| Compound | Space group | Functional | Atomic volume [A^3/atom] | experimental value |
|---|---|---|---|---|
| sodium ferrite (NaFeO2) | Pmmn, #59 | r2SCAN+U+rVV10 | 10.5 | NaFeO2 (Pna21): volume = 13.60 Å³/atom (diffraction) |